PBEsol run on Cd2ScBiO6 in R3 finished: volume per atom = 13.0 Å3/atom
MACE-MPA-0 (machine-learned potential) run on Nb-Cd compound NbCd₃ in Pm-3m finished: volume per atom = 19.5 Å3/atom; vs expt.: volume = 18.72 Å³/atom (diffraction)